According to r2SCAN, Y3Hg2 (P4/mbm) has a mass density of 8.12 g/cm^3, a signed distance to the hull of all other phases (positive above) of 19 meV per atom, a cohesive energy of the solid of 3.16 eV/atom and a total DOS at the Fermi energy of 0.48 per eV per atom.
According to r²SCAN+rVV10, Na2HfTeO6 (R-3) has a ΔH$_{f}$ of -2.3 eV/atom.
According to HSE06, Na$_{2}$CdGeO$_{4}$ (I$\bar{4}$2m) has a calculated direct band gap of 3.89 eV.
According to PBE, the cesium rubidium sulfide Cs$_{6}$RbS$_{3}$ (R$\bar{3}$) has a ΔH$_{f}$ of -0.9 eV/atom.
According to PBEsol, harmonic, LiTlPo (Pnma) has a softest optical mode frequency at q = 0 in GGA-PBEsol (negative if unstable) of 20 cm⁻¹, a highest Γ-point phonon frequency without LO-TO splitting (PBEsol) of 285 cm⁻¹, a lowest phonon frequency at cell-doubling q-points (PBEsol, negative if imaginary) of 16 cm⁻¹, a PBEsol minimum phonon frequency ω$_{min}$ (negative if imaginary, otherwise set to 0) of 0 cm⁻¹, an upper edge of the PBEsol phonon spectrum of 290 cm⁻¹ and a PBEsol mean phonon frequency ⟨ω⟩ of 116 cm⁻¹.
At the r²SCAN+U level, Na2Mn5Ge2O10 (C2) (remark: the magnetic order is undecided) shows a maximum local magnetic moment of 4.03 μ_B and an energy of the lowest non-ferromagnetic order relative to the ferromagnetic state of -68 meV per magnetic atom.
According to r2SCAN, KAlICl$_{3}$ (Pna2$_{1}$) has a mass density of 2.28 g/cm^3 and a cohesive energy of the solid of 3.39 eV/atom.
At the r2SCAN level, ullmannite (NiSbS) shows a modulus of elasticity in shear of 57 GPa and a modulus of elasticity in tension of 143 GPa.
According to r²SCAN+rVV10, FeC$_{2}$N$_{4}$H$_{2}$ (Pnnm) has a volume per atom of 10 Å3/atom. In experiments on it, the volume is 10.84 Å³/atom (293 K, diffraction).
According to r2SCAN, the cesium iridium selenide CsIrSe$_{2}$ (R$\bar{3}$m) has a magnetic moment per atom of 0.0 μB per atom.
According to r2SCAN, the manganese vanadium nitride Mn$_{2}$VN$_{4}$ (Fd$\bar{3}$m) has a maximum local magnetic moment of 2.81 μ_B, a magnetic polarization J of 1.17 T, an abs((N_↑ − N_↓)/(N_↑ + N_↓)) at E$_{F}$ of 75 % and an energy of the lowest non-ferromagnetic order relative to the ferromagnetic state of 45 meV per magnetic atom.
At the r2SCAN level, Fe2Se3 (Imm2) shows a magnetic moment per atom of 0.0 μB per atom.
At the PBE level, the cesium thallium barium iodide CsTlBa$_{2}$I$_{6}$ (R3) shows a magnetic moment per atom of 0.0 μB per atom.
According to r²SCAN+U, the rubidium nickel oxide Rb$_{9}$Ni$_{8}$O$_{17}$ (P1) (remark: the magnetic order is undecided) has a maximum local magnetic moment of 0.83 μ_B, a magnetic polarization J of 0.12 T and an energy of the lowest non-ferromagnetic order relative to the ferromagnetic state of 0.0 meV per magnetic atom.
According to PBE, the Fe-Pd compound FePd$_{3}$ (P6$_{3}$/mmc) has a maximum local magnetic moment of 3.34 μ_B, a magnetic polarization J of 0.84 T, an abs((N_↑ − N_↓)/(N_↑ + N_↓)) at E$_{F}$ of 43 % and an energy of the lowest non-ferromagnetic order relative to the ferromagnetic state of 75 meV per magnetic atom. In experiments on FePd3 (Cu3Au type, Pm-3m), the saturation moment per atom is 1.1 μB (polycrystal, atomically ordered, extrapolated to 0 K, magnetisation). In experiments on FePd3 (Pm-3m), the ordered moment is 2.86 μB (for Fe, ordered alloy, neutron diffraction).
At the r2SCAN level, perovskite KCuF$_{3}$ (I4/mcm) shows a calculated bandgap of 1.3 eV.
According to r2SCAN, CoMn(CO$_{3}$)$_{2}$ (P2$_{1}$/c) has a maximum local magnetic moment of 4.23 μ_B, a magnetic polarization J of 0.00 T and an energy of the lowest non-ferromagnetic order relative to the ferromagnetic state of -19 meV per magnetic atom.
According to r²SCAN+rVV10, the thallium tin telluride Tl$_{4}$SnTe$_{3}$ (R$\bar{3}$m) has a modulus of elasticity in shear of 12 GPa and a modulus of elasticity in tension of 30 GPa.
At the r2SCAN level, Sr$_{2}$B$_{2}$O$_{5}$ (P$\bar{1}$) shows a calculated direct band gap of 4.77 eV.
At the r2SCAN level, the nickel manganese sulfide NiMnS$_{2}$ (Pmc2$_{1}$) shows a mass density of 3.90 g/cm^3, a cohesive energy of the solid of 4.18 eV/atom and a total DOS at the Fermi energy of 0.299 per eV per atom.
At the PBE+U level, the thallium manganese fluoride Tl$_{2}$MnF$_{6}$ (F$\bar{4}$3m) shows a calculated direct band gap of 1.47 eV.
According to r2SCAN, the lanthanum palladium silicide La$_{2}$PdSi$_{3}$ (P6/mmm) has a magnetic moment per atom of 0.0 μB per atom.
At the r2SCAN level, the cesium silicide CsSi (Cmcm) shows a ΔH$_{f}$ of 0.0 eV/atom.
At the r²SCAN+rVV10 level, OsPS (P2$_{1}$/c) shows a mass density of 9.19 g/cm^3, a signed distance to the hull of all other phases (positive above) of -83 meV per atom and a cohesive energy of the solid of 5.72 eV/atom. In the lab, it shows a density of 9.24 g/cm³ (arsenopyrite type, 298 K, X-ray density).
At the r2SCAN level, YZnSn (P3m1) shows a magnetic moment per atom of 0.0 μB per atom.
According to r²SCAN+U, FeAsO$_{4}$ (I$\bar{4}$) has a ΔH$_{f}$ of -1.5 eV/atom. Experimentally, FeAsO4 (P21/c) has a formation enthalpy of -899 kJ/mol, or -1.553 eV/atom (298.15 K, calorimetry).
According to HSE06, 2D layered perovskite Cs$_{3}$Sb$_{2}$I$_{9}$ has a calculated direct band gap of 1.87 eV.
According to PBEsol, the cerium magnesium fluoride CeMgF$_{6}$ (Fm$\bar{3}$m) has a mass density of 3.24 g/cm^3.
According to r2SCAN, the calcium vanadium nitride CaVN$_{2}$ (P4/nmm) has a ΔH$_{f}$ of -1.3 eV/atom.
According to r²SCAN+rVV10, the cadmium indium sulfide CdIn$_{2}$S$_{4}$ (Fd$\bar{3}$m) has a bulk elastic modulus of 77 GPa. In experiments on CdIn2S4 (Fd-3m), the bulk modulus is 78 GPa (powder, high-pressure X-ray diffraction).
At the HSE06 level, LiBH$_{4}$ (Fdd2) shows a ΔH$_{f}$ of -0.3 eV/atom. In experiments on LiBH4 (Pnma), the formation enthalpy is -184 kJ/mol (298 K).
At the r2SCAN level, the gadolinium copper oxide Gd$_{2}$CuO$_{4}$ (I4/mmm) shows a volume per atom of 13 Å3/atom. Measurements on it find a volume of 12.75 Å³/atom (diffraction).